## Zn2As2O7 in C2/m
revPBE+D3(BJ) results
mean atomic volume: 12.2 Å3/atom
expt.: Zn2As2O7 (C2/c): volume 12.13 Å³/atom (240 K, diffraction)

## AlGa2P3 in Imm2
SevenNet-l3i5 (machine-learned potential) results
mean atomic volume: 20.8 Å3/atom

## VCs2Cl3Br3 in R3m, at 3 GPa
MACE-MPA-0 (machine-learned potential) results
mean atomic volume: 28.6 Å3/atom

## Hg2BrI in I4mm, +1% biaxial strain in the (110) plane
r2SCAN results
mean atomic volume: 35.4 Å3/atom